{"formula": "delafossite AgInO2", "sg": "#166", "xc": "HSE06", "calculated band gap [eV]": 1.64, "experimental value": "optical gap 1.9 eV (optical onset)"}
{"formula": "CaZrPI", "sg": "R3m", "case": "on the lattice of SrZrPI", "xc": "HSE06", "calculated band gap [eV]": 0.00}
{"formula": "In4SnSe4", "sg": "#205", "xc": "LDA", "calculated band gap [eV]": 0.92, "experimental value": "band gap 1.6 eV (powder, diffuse reflectance UV-visible spectroscopy)"}
{"formula": "WNi5Al4", "sg": "#123", "case": "(001) in-plane biaxial strain of -1.5%", "xc": "PBEsol", "calculated band gap [eV]": 0.00}
{"formula": "AuAgGe4P4", "sg": "#13", "xc": "HSE06", "calculated band gap [eV]": 0.00}
{"formula": "Au2GeSe3", "sg": "#9", "xc": "r2SCAN", "calculated band gap [eV]": 0.70}
{"formula": "C2H4N2NiS4", "sg": "#14", "xc": "LDA+U", "calculated band gap [eV]": 2.15}
{"formula": "NbPd2Al", "sg": "#194", "xc": "r2SCAN", "calculated band gap [eV]": 0.00}
{"formula": "CO2", "sg": "#136", "xc": "optB88-vdW", "calculated band gap [eV]": 6.44}
{"formula": "U2Ta", "sg": "#191", "xc": "HSE06", "calculated band gap [eV]": 0.00}
{"formula": "Li2CuPS4", "sg": "Pc", "case": "on the lattice of Li2CuSbS4", "xc": "r2SCAN", "calculated band gap [eV]": 2.28}
{"formula": "Ta2MoS5Se", "sg": "#8", "xc": "rVV10", "calculated band gap [eV]": 0.00}
{"formula": "CrMoAs2", "sg": "#26", "case": "under an applied pressure of 12 GPa", "xc": "HSE12s", "calculated band gap [eV]": 0.00}
{"formula": "HgAsP", "sg": "#5", "case": "-2.4% [010] uniaxial strain", "xc": "HSE06", "calculated band gap [eV]": 0.00}
{"formula": "CoAl", "sg": "R-3m", "xc": "MS2", "calculated band gap [eV]": 0.00, "experimental value": "CoAl (Pm-3m): band gap 0 eV (metallic, no gap)"}
{"formula": "Nb7Ru", "sg": "I4/mmm", "xc": "r2SCAN-L", "calculated band gap [eV]": 0.00}
{"formula": "C7H6ClNO2", "sg": "#2", "case": "under an applied pressure of 3 GPa", "xc": "HSE06+D3", "calculated band gap [eV]": 4.46}
{"formula": "MgCu2O3", "sg": "#65", "xc": "HSE06", "calculated band gap [eV]": 0.00, "experimental value": "MgCu2O3 (Pmmn): band gap 1.0 eV"}
{"formula": "ordered Cd0.25Zn0.75S0.5Te0.5", "sg": "#160", "xc": "HSE06", "calculated band gap [eV]": 0.72}
{"formula": "ordered Cs0.5Rb1.5PbSb2", "sg": "#38", "case": "lattice parameters set to CsRb3Pt2Sb4 values", "xc": "LDA", "calculated band gap [eV]": 0.00}
{"formula": "FeCo2Ni5", "sg": "#65", "xc": "HSE06", "calculated band gap [eV]": 0.00}
{"formula": "Ag8In3Sn", "sg": "#160", "case": "+2% [0001] uniaxial strain", "xc": "PBEsol", "calculated band gap [eV]": 0.00}
{"formula": "SnSSe", "case": "sheet", "xc": "PBEsol", "calculated band gap [eV]": 0.90}
{"formula": "MgC2", "sg": "#139", "xc": "r2SCAN", "calculated band gap [eV]": 1.95}